Computed values

orthorhombic Au2GeBi [Pmmn]
functional: r2SCAN
reflectance (λ = 450 nm): 63 %
reflectance (λ = 550 nm): 71 %
reflectance (λ = 633 nm): 71 %
reflectance (λ = 650 nm): 71 %

cubic Bi4Ni3La3 [I-43d]
functional: r2SCAN
ε2^inter(3 eV): 13
ε2^inter(5 eV): 9.2

C14H17NO6S [P-1]
functional: HSE06
theoretical Eg: 3.46 eV

orthorhombic CrBa2Se3 [Pnma]
functional: r2SCAN+rVV10
magnetic moment on the chromium atom: 3.43 Bohr magnetons

rhombohedral Pt2Ta3Ti3 [R32]
functional: r2SCAN
ħω_p (intraband, unscreened): 3.50 eV
energy of the lowest-lying plasmon: 16.49 eV
quasi-static Q_LSPR (−ε1/ε2) at 633 nm: 0.20
fraction of incident sunlight absorbed by an opaque specimen: 35 %
visible light transmission (VLT) through a 10 nm film: 12 %
energy width ΔE of the hyperbolic window: 0.00 eV

cementite-type Pd3P
functional: r2SCAN
elastic constant C44: 26.4 GPa
elastic constant C55: 49.7 GPa
elastic constant C66: 56.9 GPa

tetragonal Pt4RhNi5 [P4/mmm]
functional: r2SCAN
average volume per atom: 13.0 Å3/atom

triclinic C11H8Cl4N3ORe [P-1]
functional: r2SCAN+rVV10
density of states effective mass for electrons: 5.8 m_0
effective DOS Nc (T = 300 K): 3.5e+20 per cm³
splitting between the lowest and second-lowest conduction bands: 0.05 eV
effective mass (holes): 9.5 m_0
valence band DOS mass: 7.9 m_0
effective valence band density of states (300 K): 5.6e+20 per cm³

tetragonal Zn4NiMg5 [P4/mmm]
functional: r2SCAN
remark: metallic, and in good metals electrons carry most of the heat
ratio of bulk modulus to shear modulus: 2.23
compressional wave velocity: 4.81 km/s
transverse acoustic velocity: 2.55 km/s
vm: 2.85 km/s
θ_Debye: 333 K
κ_min: 0.85 W/(m K)

cubic PbCsCl3
functional: r2SCAN+rVV10
average volume per atom: 35.6 Å3/atom
measured: volume = 35.22 Å³/atom (diffraction)

Rb2YbMgBi2 [P-4m2]
functional: r2SCAN+rVV10
theoretical smallest direct gap: 0.14 eV
theoretical Eg^SOC: 0.00 eV

orthorhombic Pt2Pd3Mn [Cmmm]
functional: r2SCAN
logarithmic derivative of the magnetic moment with respect to volume: 0.29
bulk modulus of elasticity: 196 GPa

HfRu2Zn [P4/mmm]
functional: r2SCAN
reflection dip wavelength λ_dip: 560 nm
reflectance at the local minimum of the reflection spectrum: 43 %

Sr4Te3Se [P2/c]
functional: r2SCAN+rVV10
mean atoms-in-molecules (AIM) charge on Sr: 1.49 e
mean atoms-in-molecules (AIM) charge on Te: -1.48 e
mean atoms-in-molecules (AIM) charge on Se: -1.53 e

TiO [Cm]
functional: r2SCAN+U
heat of formation: -2.55 eV/atom
measured: TiO (Fm-3m): formation enthalpy = -518.4 kJ/mol (298 K, nonstoichiometric compound)

monoclinic TaSnS4 [C2/m]
functional: r2SCAN+rVV10
reflectance (λ = 450 nm): 31 %
reflectance (λ = 550 nm): 32 %
reflectance (λ = 633 nm): 35 %
reflectance (λ = 650 nm): 35 %

monoclinic PtZnLa2O6 [C2/m]
functional: r2SCAN
shortest Pt–O bond length: 2.02 Å
shortest Zn–O bond length: 2.05 Å
shortest La–O bond length: 2.38 Å

rhombohedral GaRh2Y4 [R-3m]
functional: r2SCAN
partial DOS of Y 4d states at EF per eV and Y atom: 0.54
partial DOS of Rh 4d states at EF per eV and Rh atom: 0.28
partial DOS of Ga 4s states at EF per eV and Ga atom: 0.059
partial DOS of Ga 4p states at EF per eV and Ga atom: 0.53

monoclinic CeCaK2Te4 [P2/m]
functional: r2SCAN+rVV10 shifted to the HSE06 gap
theoretical blueshift of the absorption onset from the bandgap: 0.49 eV
direct absorption onset at α = 10 μm⁻¹: 2.02 eV
589 nm absorption coefficient due to k-conserving transitions: 13 per μm
ideal PCE at 0.5 μm absorber thickness (direct transitions only): 19.4 %

tetragonal Au3Mn [P4/mmm]
functional: r2SCAN
Bader volume averaged over Mn sites: 11.0 Å3
Bader volume averaged over Au sites: 19.1 Å3

orthorhombic Lu2Ba2O5 [Ima2]
functional: r2SCAN
hydrostatic pressure coefficient of the energy gap: -7.6 meV/GPa
theoretical volume deformation potential of the band gap aV: 0.75 eV
theoretical direct band gap deformation potential ∂Eg,dir/∂ln V: 0.75 eV
bulk modulus of elasticity: 98.0 GPa

orthorhombic Zn3Cu2Ba [Cmcm]
functional: r2SCAN
Drude plasma frequency: 3.87 eV
square root of the mean-square Fermi velocity: 4.63 ×10⁵ m/s
ρλ: 16.4 ×10⁻¹⁶ Ω m²
lowest plasma frequency ωp: 3.56 eV
max. plasma freq.: 4.10 eV
ρλ product along the best axis: 14.6 ×10⁻¹⁶ Ω m²

triclinic C7H12ClO6P [P-1]
functional: r2SCAN+rVV10
mean atoms-in-molecules (AIM) charge on C: 0.33 e
mean atoms-in-molecules (AIM) charge on H: 0.19 e
mean atoms-in-molecules (AIM) charge on P: 3.20 e
mean atoms-in-molecules (AIM) charge on O: -1.24 e
mean atoms-in-molecules (AIM) charge on Cl: -0.27 e

monoclinic NpAc2Tl3S6 [C2/m]
functional: r2SCAN+rVV10
heat of formation: -1.64 eV/atom